How well do first-principles methods describe Hg3Te2Br2 (I213)?

Band gap: calculated: GW (G0W0 from HSE06) 3.20 eV; HSE06+D3 2.54 eV; DD-RSH-CAM with spin-orbit coupling 2.94 eV; r2SCAN meta-GGA 2.16 eV; r²SCAN+rVV10 1.93 eV; DD-r²SCANH with spin-orbit coupling 2.72 eV; r²SCAN+D3 2.02 eV; DFT (PBE) 1.74 eV; HSE06 hybrid DFT 2.55 eV; r²SCAN+D4 2.06 eV | experiment: 2.5 eV; 2.7 eV (cubic)
Volume: calculated: HSE06+D3 30.56 Å³/atom; DFT (PBE) 34.86 Å³/atom; r²SCAN+D3 31.7 Å³/atom; r2SCAN meta-GGA 32.88 Å³/atom; r²SCAN+D4 32.02 Å³/atom; r²SCAN+rVV10 31.34 Å³/atom | experiment: 31.01 Å³/atom (diffraction)
Lattice constant a: calculated: DFT (PBEsol) 9.589 Å | experiment: 9.54 Å (cubic); 9.589 Å (cubic)
Density: calculated: HSE06+D3 7.89 g/cm³; r²SCAN+rVV10 7.7 g/cm³; DFT (PBE) 6.92 g/cm³; r2SCAN meta-GGA 7.33 g/cm³; r²SCAN+D3 7.61 g/cm³; r²SCAN+D4 7.53 g/cm³ | experiment: 7.59 g/cm³ (cubic, calculated from X-ray cell)